Simulation summary

| compound | space group | case | functional | valence band maximum below the vacuum level [eV] | lab value |
|---|---|---|---|---|---|
| AlAs | - | slab cut parallel to the (110) plane, roughly 12 Å in thickness, outermost As sites occupied by P | DFT (LDA) | 5.56 | - |
| SiO$_2$ | No. 33 | (010) face, thickness t = 7.1 Å | DFT-PBEsol | 8.09 | SiO2 (amorphous): ionisation energy 9.4 eV |
| sphalerite (ZnS) | - | (110) face, thickness t = 5.7 Å | PBE0@PBE | 7.21 | ionisation energy 7.5 eV ((110) face, photoemission) |
| In3PAs2 | I-4m2 | (100) surface, 8.5 Å film | PBEsol+D3(BJ) | 4.99 | - |
| GeO$_2$ | No. 96 | (100) face, thickness t = 10.0 Å | DFT-PBEsol | 8.32 | - |
| CdHgBeTe$_3$ | No. 156 | (11-20) face, thickness t = 4.5 Å | HSE06@PBE | 5.85 | - |
| LaSeBr | No. 62 | (010) face, thickness t = 4.5 Å | DFT-PBE | 6.12 | - |
| ordered In$_{0.5}$Ga$_{0.5}$N | No. 26 | (010) face, thickness t = 5.8 Å | DFT-PBEsol | 5.26 | - |
| 1T-SnSe$_2$ | - | 2D slab, 4 ML | DFT (LDA) | 5.88 | - |
| NaBeAs | No. 194 | (11-20) face, thickness t = 9.6 Å | DFT-PBEsol | 4.63 | - |
| YAlO$_3$ | No. 167 | (11-20) face, thickness t = 5.3 Å | DFT-PBEsol | 6.39 | - |
| BaAgO$_2$ | No. 63 | (001) face, thickness t = 8.7 Å | rev-vdW-DF2 | 4.39 | - |